Calculated properties

ordered Sn$_{0.25}$Ge$_{0.25}$Si$_{0.5}$O$_{2}$ (Pmmm, No. 47) was studied in DFT-PBE, where its cell volume per atom equals 9.7 A^3/atom. Experimentally, PbSe (Fm-3m) has a volume of 28.71 Å³/atom (diffraction). Within r2SCAN+rVV10+SOC, PbSe (Cmcm) is found to have a cell volume per atom of 28.4 A^3/atom. TiAl$_{2}$ (Cmmm, No. 65) ((001) in-plane biaxial strain of -3.6%) was studied in DFT-PBE (remark: without LO-TO splitting), where its highest phonon wavenumber at q = 0 (without LO–TO splitting) equals 376 cm-1. GaAlNP (P3m1, No. 156) was studied in DFT-PBEsol, where its E$_{form}$ equals -0.54 eV atom⁻¹. Within DFT (LDA), RbVBr$_{3}$ (P6$_{3}$/mmc, No. 194) (remark: doubtful: the gap is so narrow that the bands may be crossed or inverted) is found to have a calculated band gap E$_{g}$ of 0.03 eV. Within DFT-PBEsol, ordered Mg$_{0.25}$Zn$_{0.75}$S$_{0.5}$Se$_{0.5}$ (P3m1, No. 156) is found to have a directionally averaged hole effective mass (harmonic mean) of 0.407 m_0. Within RPBE, cementite (Fe$_{3}$C) is found to have a density of electronic states g(E) within roughly 0.4 eV on either side of the Fermi level of 0.821 states/eV per atom, a spin polarization near E$_{F}$ of -25.66 % and a maximum local spin moment of 2.030 μB. Within RPBE, CuSn4 (Ccce) (-2% biaxial strain in the (001) plane) (remark: doubtful) is found to have a density of electronic states g(E) within roughly 0.2 eV on either side of the Fermi level of 0.446 states/eV per atom. Within SevenNet-0+D3(BJ) (machine-learned potential), CuNbO$_{3}$ (R-3c, No. 167) is found to have an E$_{form}$ of -1.83 eV atom⁻¹. AgAuCu3Al5 (Cm) (-2% biaxial strain in the (100) plane) was studied in DFT-PBE, where its density of electronic states g(E) within roughly 0.2 eV on either side of the Fermi level equals 0.224 states/eV per atom, its strain energy equals 7.850 meV per atom and its direction-averaged in-plane stress σ$_{ip}$ (positive for tension) equals -4.141 GPa. In experiments on GeO2 (hexagonal, P3121), the formation enthalpy is -551 kJ/mol (298 K). GeO$_{2}$ (P6$_{3}$/mmc, No. 194) was studied in SevenNet-l3i5 (machine-learned potential), where its E$_{form}$ equals -1.50 eV atom⁻¹. Experimentally, unstrained Ni2Si (Pnma) has a band gap of 0 eV (metallic, no gap). Ni2Si (Pnma) (+3% uniaxial strain along [100]) was studied in DFT-r2SCAN, where its calculated band gap E$_{g}$ equals 0.00 eV. ordered CuIn$_{0.5}$Al$_{0.5}$O$_{2}$ (Imm2, No. 44) ((100) in-plane biaxial strain of +1%) was studied in DFT-PBE, where its maximum first-shell bond length around aluminum equals 2.006 Å and its strain along the (100) plane normal equals -0.786 %. InGaAlN$_{3}$ (P6$_{3}$mc, No. 186) was studied in PET-OMat-S (machine-learned potential), where its elastic stiffness c44 equals 73.77 GPa, its isotropic Poisson ratio (VRH) equals 0.263, its empirical-model Hv equals 13.02 GPa, its polycrystalline P-wave velocity equals 6.976 km s⁻¹, its S-wave velocity of the polycrystalline material equals 3.958 km s⁻¹ and its Debye characteristic temperature from elastic data equals 560.8 K. Within PBE+D3(BJ), Cs3SbAsCl9 (P3m1) is found to have a directionally averaged hole effective mass (harmonic mean) of 1.239 m_0. NaCsGeBr$_{6}$ (F-43m, No. 216) was studied in DFT-PBEsol (remark: doubtful), where its isotropic Poisson ratio (VRH) equals 0.330, its S-wave velocity of the polycrystalline material equals 1.197 km s⁻¹ and its Debye characteristic temperature from elastic data equals 121.8 K.